Calculated properties

Formula & Symmetry & Case & Method & Remark & Result & experiment \\
\hline
C$_{22}$H$_{32}$Te$_4$ & P$\bar{1}$ & - & PBEsol+D3 & - & conduction-band effective mass 2.56 m_e & - \\
AuCuCs$_2$I$_6$ & I4/mmm & - & PBEsol & - & average volume per atom 38.4 Å³/atom & - \\
Te4As3PSe2 & Cm & - & r2SCAN+D3(BJ) & - & calculated band gap 0.35 eV & - \\
Ga$_2$In$_3$N$_3$Sb$_2$ & Imm2 & - & SevenNet-0 (machine-learned potential) & - & formation energy per atom 0.01 eV atom⁻¹ & - \\
Al$_3$Nb$_4$ & I4/mmm & - & r²SCAN & - & mass density 6.176 g/cc; nearest-neighbor distance averaged over all atoms 2.801 Å; length of lattice vector a 3.431 Å; lattice parameter c 20.68 Å; Nb-site bond length averaged over the 9 nearest neighbours 2.833 Å & - \\
Li$_{12}$As$_2$BiP & Imm2 & -3.6% uniaxial strain along [010] & r²SCAN & - & length of lattice vector a 4.421 Å; lattice parameter b 15.21 Å; lattice parameter c 7.671 Å; mass density 3.046 g/cc; nearest-neighbor distance averaged over all atoms 2.500 Å; minimum distance from Bi to its nearest neighbors 2.651 Å & - \\
Mn2Fe2Ni3 & R3m & at 10 GPa & PBEsol+DMFT & - & maximum dynamically screened moment of a d shell in the paramagnetic state 1.247 μB; largest instantaneous d-shell moment m$_{inst}$ 2.343 μB; QP mass enhancement 2.040 & - \\
La2Rh4CoBi3 & P-4m2 & - & r²SCAN & doubtful & spin polarization near the Fermi level -1.23 % & - \\
C4H9NO4Se & Pc & - & HSE06+BSE & - & E$_b$^exc of the direct-exciton ground state 2.705 eV & - \\
TiSnO$_3$ & R$\bar{3}$c & - & LAK & - & calculated band gap 1.07 eV & TiSnO3 (R-3): band gap = 1.82 eV (powder, diffuse reflectance) \\
HgCsN$_3$O$_6$ & R3 & -1.5% biaxial strain in the (0001) plane & r²SCAN & - & calculated minimum vertical band gap 2.501 eV & - \\
TlHBr$_2$ & I4/mcm & - & HSE06 & - & length of lattice vector a 7.495 Å; lattice parameter c 8.375 Å; mass density 5.156 g/cc; nearest-neighbor distance averaged over all atoms 2.151 Å & - \\